r2SCAN meta-GGA predicts that ZnMgGe [P6₃/mmc, no. 194] has a volume of 18.6 Å³/atom.
r2SCAN meta-GGA gives GaNiPtRh [F-43m, no. 216] a volume of 13.3 Å³/atom.
r2SCAN meta-GGA gives Mo₄W₂Nb [C2/m, no. 12] (at 12 GPa) a volume of 15.4 Å³/atom.
r2SCAN meta-GGA predicts that Hg₂Mg₃SeTe₄ [R3m, no. 160] has a volume of 32.9 Å³/atom.
r²SCAN+rVV10 predicts that Ge₂Ga₂S₅ [P-3m1, no. 164] (under biaxial strain of -1.2% in the (0001) plane) has a volume of 18.7 Å³/atom.
r2SCAN meta-GGA gives CrSc₃N₄ [P2/c, no. 13] a volume of 10.8 Å³/atom.
r2SCAN meta-GGA predicts that CrNiF6 [R-3] (-3% biaxial strain in the (0001) plane) has a volume of 10.9 Å³/atom.
r2SCAN meta-GGA gives alpha-trilithium nitride a volume of 10.9 Å³/atom. Measurements on it find a volume of 11.36 Å³/atom (diffraction).
r2SCAN meta-GGA gives Zn₂HgBe₂Se₅ [R3m, no. 160] a volume of 21.7 Å³/atom.
SevenNet-0+D3(BJ) (machine-learned potential) gives Li₃RbS₂ [C2/m, no. 12] a volume of 19.5 Å³/atom.
LAK gives scandium monotelluride [P6₃/mmc, no. 194] (under biaxial strain of +2% in the (0001) plane) a volume of 27.0 Å³/atom. In the lab, unstrained ScTe (P63/mmc) shows a volume of 24.71 Å³/atom (293 K, diffraction).
PET-MAD-S 1.6 (machine-learned potential) gives IrY₆TeSe [P-62c, no. 190] a volume of 26.0 Å³/atom.
SOGGA predicts that GdCsS₂ [P6₃/mmc, no. 194] has a volume of 28.2 Å³/atom. In experiments on GdCsS2 (P63/mmc), the volume is 29.35 Å³/atom (293 K, diffraction).
DFT (PBEsol) gives Pt2SnGeSe2 [P21] a volume of 19.4 Å³/atom.
r²SCAN+D3(BJ) gives C₃H₃P₇S₃ [P-1, no. 2] a volume of 16.5 Å³/atom.
DFT (PBEsol) gives ZnBeSe₂ [Cm, no. 8] (uniaxial [010] strain of +1.6%) a volume of 19.7 Å³/atom.
DFT (PBEsol) gives NiAs-type barium monoxide [P6₃/mmc, no. 194] (under biaxial strain of -2.4% in the (11-20) plane) a volume of 19.4 Å³/atom.
DFT (PBEsol) gives TaPt [Pmma] a volume of 15.9 Å³/atom.
DFT-LDA gives SnTiBa₂S₆ [P4mm, no. 99] (remark: doubtful: it relaxed to a cell whose proportions differ from the given one's by over 8%) a volume of 23.3 Å³/atom.
HSE06 hybrid DFT gives Au₂Ni₆La₄SiGe₇ [I-42m, no. 121] (under biaxial strain of +2% in the (001) plane) a volume of 18.1 Å³/atom.
rVV10 predicts that MgCrFe2B4 [Pmmm] has a volume of 9.1 Å³/atom.
rev-vdW-DF2 predicts that GaSeS [P1, no. 1] has a volume of 23.3 Å³/atom.
PBEsol+U predicts that mercury(II) fluoride [P4₂/mnm, no. 136] has a volume of 16.7 Å³/atom. In experiments on HgF2 (Fm-3m), the volume is 14.17 Å³/atom (diffraction).
MS-B86bl predicts that LiPt₂Mn [Fm-3m, no. 225] (remark: not the ground state) has a volume of 13.7 Å³/atom.
WC gives manganese aluminum [Pm-3m, no. 221] (uniaxial [111] strain of -0.75%) a volume of 12.4 Å³/atom.
MACE-MPA-0 (machine-learned potential) gives carborundum [P3m1, no. 156] (under biaxial strain of +1% in the (11-20) plane) a volume of 10.7 Å³/atom. Measurements on unstrained SiC (51-layer polytype, R3m) find a volume of 10.34 Å³/atom (diffraction).
HSE06+D3 gives Zr4N4BrClI2 [Fmm2] a volume of 22.9 Å³/atom.
HSE06 hybrid DFT predicts that Sc₄SbTe₄ [C2/m, no. 12] (uniaxial [001] strain of +2%) has a volume of 28.0 Å³/atom.
r²SCAN-L predicts that Si₂CGe [Pmc2₁, no. 26] (under biaxial strain of -1.5% in the (100) plane) has a volume of 14.7 Å³/atom.
r2SCAN meta-GGA predicts that Zn₄HgCdSe₆ [P3m1, no. 156] has a volume of 24.8 Å³/atom.
HSE06 hybrid DFT gives SnCd₂Se₃S [P1, no. 1] a volume of 28.5 Å³/atom.
DFT (PBEsol) gives Sc₂S [P6₃mc, no. 186] (at 3 GPa) a volume of 19.2 Å³/atom.